HfTa2Si6 in C222; LDA (remark: doubtful: it includes the strain energy of another functional's geometry); ΔHf: -0.60 eV atom⁻¹
nickel (Ni), (110) film, about 7 Å thick, with Pt for the outermost Ni; GGA-PBEsol; mean density of states in a window of roughly ±0.2 eV centred on EF: 1.708 states/eV per atom; spin polarization near the Fermi level: -56.79 %; highest spin magnetic moment among all atomic sites: 0.769 Bohr magnetons
tetragonal SnSi2 (tin silicide) in I4/mmm, No. 139; vdW-DF-cx; mean density of states in a window of roughly ±0.2 eV centred on EF: 0.464 states/eV per atom; avg. Fermi velocity vF: 12.16 10⁵ m/s
orthorhombic Be3ZnO4 (beryllium zinc oxide) in Amm2, No. 38, (010) surface, 6.8 Å film; GGA-PBE; nearest-neighbor distance averaged over all atoms: 1.540 Å; separation of the film's two opposite outermost atomic planes: 6.518 Å; minimum interatomic distance: 1.443 Å
trigonal HfPt3Se4Te4 in P3m1, No. 156, sheet, 2 layers; rev-vdW-DF2 (remark: doubtful); ionization energy: 5.54 eV
rhombohedral Cd4SSeTe2 (11-20) surface in R3m, No. 160, 6.6 Å film; r²SCAN; nearest-neighbor distance averaged over all atoms: 2.639 Å; separation of the film's two opposite outermost atomic planes: 5.144 Å; minimum interatomic distance: 2.476 Å
α-quartz SiO2 in P3221, (0001) surface, 9.1 Å film; HSE06@PBE; calculated band gap: 5.73 eV [experimental value: bulk SiO2 (quartz, P3121): band gap 9.0 eV (approximate)]
cubic intermetallic HfRh3 (111) surface in Pm-3m, No. 221, 9.0 Å film; GGA-PBEsol; specific surface energy: 2.43 J m-2
orthorhombic TiVSi4 (titanium vanadium silicide) in Amm2, No. 38, (010) surface, 5.2 Å film; GGA-PBE; mean density of states in a window of roughly ±0.2 eV centred on EF: 0.747 states/eV per atom
Cd2ZnHgSSe3 in Pm; GGA-PBEsol; Hg–neighbour distance averaged over the 4 closest atoms: 2.651 Å; Zn–neighbour distance averaged over the 4 closest atoms: 2.439 Å
monoclinic Al5GaP2As3Sb in Cm, No. 8, zinc-on-aluminum substitution (ZnAl) (next to 1 As, 1 P and 2 Sb), 20% Zn; r²SCAN; cell length a: 15.07 Å; unit cell dimension b: 3.894 Å; cell length c: 9.683 Å; mean distance between the dopant and its 4 nearest neighbours: 2.524 Å; volume change per atom: -1.109 %
monoclinic BiSb3Se2Te4 in Cm, No. 8, neutral bismuth-on-selenium antisite (BiSe) (6-fold site), 30-atom cell, from the pure elements; PBE+D3(BJ); energy of formation: 1.49 eV
trigonal Ga3AlN4 (gallium aluminum nitride) in P3m1, No. 156; GGA-PBEsol; cell length a: 3.164 Å; cell length c: 10.28 Å; density: 5.445 g/cm^3; nearest-neighbor distance averaged over all atoms: 1.924 Å; minimum interatomic distance: 1.896 Å
monoclinic ScGaAl2N4 (scandium gallium aluminum nitride) in Pm, No. 6; LDA; atomic volume: 11.3 Å3/atom
monoclinic TaWS2Se2 in Cm, No. 8; PBE+D3(BJ); cell length a: 25.27 Å; unit cell dimension b: 3.293 Å; cell length c: 5.708 Å; density: 8.420 g/cm^3; nearest-neighbor distance averaged over all atoms: 2.469 Å; β (conventional cell): 103.0 degrees
ZrRuNiSi2 in I-4m2, (100) surface, 7.7 Å film; r²SCAN+rVV10 (remark: doubtful: it includes the strain energy of another functional's geometry); specific surface energy: 2.75 J m-2
Sc2F3Br3, sheet; HSE03 (remark: doubtful); ionization energy: 6.85 eV
orthorhombic GeSnO4 (100) surface in Cmmm, No. 65, 9.8 Å film; rigid-ion Morse (force field); specific surface energy: 2.15 J m-2
orthorhombic As4S4TeSe in Imm2, No. 44; PBE0@PBE; calculated band gap: 2.84 eV
CdI2-type MgBr2 in P-3m1, under -0.5% of biaxial strain in the (0001) plane; PBE+D3(BJ); cell length a: 3.795 Å; cell length c: 6.283 Å [experimental value: unstrained MgBr2 (CdI2 type, P-3m1): a = 3.81, c = 6.26 Å]
tetragonal Co2SiGe in P4/mmm, No. 123; GGA-PBEsol; density: 8.092 g/cm^3; nearest-neighbor distance averaged over all atoms: 2.442 Å; Si–neighbour distance averaged over the 8 closest atoms: 2.442 Å; Ge–neighbour distance averaged over the 8 closest atoms: 2.442 Å
Co in Fm-3m, (001) surface, 3.5 Å film; GGA-PBEsol; WF: 4.76 eV [experimental value: Co (fcc, Fm-3m): work function 5 eV]
L12 Au3Ag, cadmium-on-silver substitution (CdAg), 1 in 8; GGA-PBEsol; mean density of states in a window of roughly ±0.4 eV centred on EF: 0.298 states/eV per atom
CaEu in P-6m2; GGA-PBE (remark: doubtful); mean density of states in a window of roughly ±0.2 eV centred on EF: 1.538 states/eV per atom; spin polarization near the Fermi level: 40.52 %
Sb4As3Br3 in P-1; PBE+D3(BJ); mean density of states in a window of roughly ±0.4 eV centred on EF: 0.208 states/eV per atom
boron nitride (BN), germanium-on-boron substitution (GeB) in a sheet, 1 in 16; HSE06@PBE (remark: doubtful); ionization energy: 5.79 eV
tetragonal YFeNiSi2 (yttrium iron nickel silicide) in I-4m2, No. 119, (100) surface, 5.8 Å film; PET-OMat-S (machine-learned potential); specific surface energy: 1.89 J m-2
Mo3SSe5 in Cm, sheet, 1 layer; optB88-vdW (remark: doubtful); ionization energy: 5.38 eV
TaW2 in Fmmm, (001) surface, 20.4 Å film; optB86b-vdW (remark: doubtful: it includes the strain energy of another functional's geometry); specific surface energy: 3.58 J m-2
rhombohedral magnesium germanium nitride (MgGeN2) in R3m, No. 160, (11-20) surface, 8.0 Å film; HSE06@PBE; calculated Eg (direct): 1.881 eV [experimental value: MgGeN2 (Pna21): band gap 4.28 eV (film, optical transmittance)]
Ni2GeSi, (100) film, about 9 Å thick, with Ti for the outermost Ge; r²SCAN; mean density of states in a window of roughly ±0.2 eV centred on EF: 0.421 states/eV per atom
orthorhombic calcium chloride in Pnnm, No. 58; rSCAN; calculated largest eigenvalue gap in the neighborhood of the Fermi level: 6.000 eV; calculated HOMO-LUMO energy gap ΔEHL: 6.000 eV [experimental value: band gap 10.5 eV (single crystal, XPS and quantum yield)]